Simulation summary

[HSE] Al1 In1 Mg1 O8 Zn4 (Pm, No. 6): theoretical least direct gap = 2.87 eV
[HSE] CsRbTlAsTe3 (P213): theoretical least direct gap = 1.86 eV
[HSE] B8 Mo1 W1 Y2 (Pmc2_1, No. 26): theoretical least direct gap = 0.60 eV
[HSE] delafossite CuRhO2 (R-3m): theoretical least direct gap = 3.01 eV, theoretical band gap with spin-orbit coupling = 2.28 eV; vs lab value: optical gap 1.9 eV (roughly, at an unstated temperature, by diffuse reflectance, on a powder)
[HSE] Ca2 O5 Tl2 (Cmcm, No. 63): theoretical least direct gap = 2.32 eV
[HSE] Ba1 F6 Ge1 (R-3m, No. 166): theoretical least direct gap = 8.51 eV, theoretical band gap with spin-orbit coupling = 8.51 eV
[HSE] Li4Tl(CN2)2(NH2) (Cmm2, No. 35): theoretical least direct gap = 3.15 eV
[HSE] BaSr3Cu2O6 (Pmm2): theoretical least direct gap = 3.27 eV
[r²SCAN] Al2 Co1 Ir1 Ru2 Ti2 (R3m, No. 160): theoretical least direct gap = 0.25 eV
[HSE] As1 Ge5 Hg1 Sb1 Si2 (P3m1, No. 156): theoretical least direct gap = 0.54 eV
[r²SCAN] La1 O4 Ta1 (Pca2_1, No. 29): theoretical least direct gap = 3.94 eV
[HSE] CuCd3AlTe5 (C2221): theoretical least direct gap = 1.74 eV